Computed values

Crystal  Symmetry  Case  Method  Remark  Result  experimental value
RuB2  Pmmn  -  DFT (PBEsol)  -  mean atomic volume 8.8 Å³/atom  volume = 8.97 Å³/atom (diffraction)
tetragonal HfTi2Si2  No. 127  (101)-oriented surface, film thickness 10.5 Å  r2SCAN+SOC  -  E_vac − E_F 3.71 eV  -
tetragonal BaAu2GaAl  No. 129  (100)-oriented surface, film thickness 9.2 Å  DFT (r2SCAN)  -  mean NN distance 2.784 angstrom; slab thickness between the outermost nuclei 7.205 angstrom; shortest interatomic distance 2.576 angstrom  -
monoclinic RhAg2F8  No. 12  (100)-oriented surface, film thickness 14.5 Å  DFT (r2SCAN)  doubtful: the cells may be in different spin or electronic states, so their differences needn't come from the stated change  surface formation energy 0.35 J m-2  -